Q: What does HSE06 give for Fe₂Ba₂O₅ (P4/mmm, #123) (spins up-up-down-down)?
A: The net magnetic moment is 0.00 μB per atom.

Task: estimate the GW (G0W0@PBEsol) result for C26H8Br2F14N2O4 (P-1).
Answer: computed smallest direct gap 3.521 eV

Task: estimate the PBEsol result for AlGaIn₅N₇ (R3m, #160) (-1.5% uniaxial strain along [0001]).
Answer: energy relative to the unstrained cell 2.981 meV/atom and uniaxial stress, positive in tension -5.331 GPa

Q: What does PET-OMat-S (machine-learned potential) give for Mn2Sb3 (R-3c)?
A: The formation energy is 0.04 eV per atom.

Task: estimate the LAK result for NbSrAsO₂ (P4/mmm, #123).
Answer: density of states within about 0.2 eV of the Fermi level 0.054 states/eV per atom

Task: estimate the r²SCAN+SOC result for LaCuO3 (Pm-3m).
Answer: volume 11.3 Å³ per atom
Measurements on LaCuO3 (P4/mmm) find a volume of 11.59 Å³/atom (diffraction).

Q: What does PBEsol give for TaAl6 (C2/m)?
A: The elastic Debye temperature is 388.0 K.

Task: estimate the r2SCAN result for ordered SnS₀.₅Se₀.₅Te (P2, #3).
Answer: onset of strong absorption (10 per μm) 1.222 eV, reflectance at 589 nm 50.05 %, refractive index at 589 nm 3.557, extinction coefficient at 589 nm 2.778, refractive index at 193 nm 1.385 and extinction coefficient at 193 nm 1.903